First-principles data

crystal  symmetry  system  theory  remark  result  experiment
NiCN2  No. 187  P = 8 GPa  HSE06  -  largest on-site spin moment 1.527 μ_B  -
PdFeOTe  No. 129  P = 3 GPa  N12-SX  -  largest on-site spin moment 3.339 μ_B  -
CuV2O6  P-1  -  PBEsol+SOC  -  largest on-site spin moment 0.543 μ_B; largest orbital moment magnitude on any atom 0.041 μ_B  ordered moment 0.72 μB (for Cu, assuming one of two possible magnetic structures, extrapolated to 0 K, by neutron diffraction, on a powder)
Gd3RbNa2S6  C2/m  -  r²SCAN  -  largest on-site spin moment 6.997 μ_B  -
La2Mn2O3Se2  No. 139  -  LDA  -  largest on-site spin moment 4.492 μ_B  ordered moment 4.223 μB (for Mn, 12 K, time-of-flight neutron powder diffraction)
Cs2SrMnI2Br4  No. 139  -  LDA+U  -  largest on-site spin moment 4.555 μ_B  -
Ba2LaRuO6  No. 148  uniaxial [11-20] strain of +2%, laterally clamped  r²SCAN  not the ground state  largest on-site spin moment 1.826 μ_B; E(ε) − E(0) 3.665 meV per atom; uniaxial stress (+ tensile, − compressive) 3.776 GPa  unstrained Ba2LaRuO6 (P-1): ordered moment 1.96 μB (powder, for Ru, neutron diffraction)
R-phase BiFeO3  -  -  LAK  -  largest on-site spin moment 4.021 μ_B  ordered moment 4.11 μB (rhombohedrally distorted perovskite, single crystal, for Fe)
CuSiSO2  No. 26  -  r²SCAN+D3(BJ)  doubtful: the k-mesh, or the interpolation on it, may be too coarse  largest on-site spin moment 0.273 μ_B  -
Ba3NiO4  No. 167  uniaxial [11-20] strain of -2.4%  r²SCAN+rVV10  -  largest on-site spin moment 1.368 μ_B  -
SrTiF5  C2/c  at 1.5 GPa  r²SCANh  -  largest on-site spin moment 0.761 μ_B  -
TiAgF6  No. 2  -  r²SCAN  -  largest on-site spin moment 0.647 μ_B  -
FeTaO4  I-4m2  -3.6% biaxial strain in the (001) plane  r²SCAN+rVV10  doubtful: the result may have an error that comes from the set-up or the analysis  largest on-site spin moment 3.895 μ_B  unstrained FeTaO4 (P42/mnm): ordered moment 2.96 μB (for Fe, 77 K)
MnTiF6  No. 225  -  r²SCAN+SOC  -  largest on-site spin moment 4.616 μ_B; largest orbital moment magnitude on any atom 0.000 μ_B  -
BaMn2Bi2O  No. 123  -  HSE06  -  largest on-site spin moment 4.095 μ_B  -
MnGa2S4  I-4  +3% biaxial strain in the (001) plane  rVV10+U  -  largest on-site spin moment 4.536 μ_B  -
MgMnC2O6  No. 148  -1.5% biaxial strain parallel to (10-10)  HSE06  -  largest on-site spin moment 4.483 μ_B; E(ε) − E(0) 2.829 meV per atom; average in-plane stress (σ_xx + σ_yy)/2 (tensile > 0) -3.118 GPa  -
RbCrS2  R3m  -1% biaxial strain in the (10-10) plane  r²SCAN  -  largest on-site spin moment 2.971 μ_B; E(ε) − E(0) 1.729 meV per atom; average in-plane stress (σ_xx + σ_yy)/2 (tensile > 0) -1.295 GPa  -
Sr3Mg2CoO6  No. 5  -  PBE0  -  largest on-site spin moment 2.615 μ_B  -
CrAlCl6  R-3  -  PBEsol+U+SOC  -  largest on-site spin moment 3.124 μ_B; largest orbital moment magnitude on any atom 0.028 μ_B  -
MoCdInF6  No. 149  -  LDA  doubtful: it relaxed to a cell whose proportions differ from the given one's by over 8%  largest on-site spin moment 2.381 μ_B  -
ZnVO3  No. 63  -  r²SCAN+D3(BJ)-ATM  -  largest on-site spin moment 0.793 μ_B  -
CoPtF6  R-3  +1.6% biaxial strain in the (10-10) plane  PBEsol+U  -  largest on-site spin moment 2.779 μ_B  -
CaFeS2O8  No. 12  -  r²SCAN  -  largest on-site spin moment 3.538 μ_B  -
Fe2Ga2S5  P-3m1  -1.2% uniaxial strain along [11-20]  HSE06  not the ground state  largest on-site spin moment 3.626 μ_B  -
CoMnO3  No. 146  -  PBEsol+SOC  -  largest on-site spin moment 2.190 μ_B; largest orbital moment magnitude on any atom 0.007 μ_B  -
Cs2MnF5  No. 123  -  PBEsol+U  -  largest on-site spin moment 3.783 μ_B  -
Sr2CrO2Cl2  No. 139  -  r²SCAN  not the ground state  largest on-site spin moment 3.171 μ_B  -
TiWS2Te2  No. 187  uniaxial [11-20] strain of +2%, laterally clamped  r²SCAN+rVV10  -  largest on-site spin moment 0.098 μ_B; E(ε) − E(0) 4.019 meV per atom; uniaxial stress (+ tensile, − compressive) 2.838 GPa  -
Mo2SSe3  C2/m  on the lattice of Zr2SSe3  HSE06  -  largest on-site spin moment 1.918 μ_B  -
RbNiAsF6  P3  on the lattice of RbNiSbF6  HSE06  -  largest on-site spin moment 1.766 μ_B  -
SrMoF6  No. 149  -  PBEsol  -  largest on-site spin moment 1.234 μ_B  -